Task: estimate the PBEsol result for NbFeF6 (space group Fm-3m) (+1% biaxial strain in the (001) plane).
Answer: volume 16 Å³/atom
When unstrained NbFeF6 (R-3) is measured, the volume is 14.85 Å³/atom (diffraction).

Q: What does r2SCAN give for MgB2C2 (space group Pnnm) (+1.8% shear strain between [010] and [001]) (remark: without LO-TO splitting)?
A: The highest phonon wavenumber at q = 0 (without LO–TO splitting) is 1164 cm-1.

Q: What does r2SCAN give for TiSi3C4 (space group Pmm2)?
A: The volume is 11 Å³/atom.

Task: estimate the PBEsol result for ordered Mo0.25W0.75N2 (space group P-6m2).
Answer: electron effective mass m* 0.71 m_e